Simulation summary

Formula, Symmetry, System, Functional, Remark, Calculated direct band gap [eV], measured
Ba3Zr2S7, I4/mmm, "-2.4% biaxial strain in the (001) plane, other dimensions held", r²SCAN+D3(BJ)-ATM, -, 0.997, "unstrained Ba3Zr2S7 (P42/mnm): band gap 1.28 eV (single crystal, 295 K, photoluminescence peak)"
SnGeSi6, Pm, -, PBEsol, doubtful: the gap is so narrow that the bands may be crossed or inverted, 0.233, -
Al₄AsPSb₂, #25, at 4 GPa, PBEsol, -, 0.513, -
LuZnAlC2, P-4m2, -, PBE, -, 1.043, -
AsSb3Se3Te3, Cm, -, PBE+D3(BJ), -, 0.257, -
AlAsAuBr, #160, -, HSE06, -, 1.775, -
AlGa₇P₈, #156, -, PBE, -, 1.429, -
ZnV2O6, C2, -, PBE, -, 2.657, "ZnV2O6 (C2/m): smallest direct gap 2.6 eV (powder, diffuse reflectance)"
titanium disulphide, -, two-dimensional crystal, LDA, -, 0.956, -
AlBN₂, #164, at 1.5 GPa, r²SCAN+D3(BJ), -, 2.406, -
Y2GaAlN4, P2/m, -, r2SCAN, -, 1.513, -
AlLa₂O₆Sc, #12, lattice parameters set to La₂LuAlO₆ values, r²SCAN+rVV10, -, 4.542, -
CdO₂Zn, #115, -, r²SCAN+rVV10, -, 0.316, -
LaNbSe₄, #88, "(001) in-plane biaxial strain of -3%, no out-of-plane cell relaxation", HSE06@PBE, -, 1.729, -
In₈S₃Se₃Te₂, #156, -, r²SCAN+rVV10, -, 0.725, -
Br₆Cs₅Rb, #164, -, HSE06@PBE, -, 5.531, -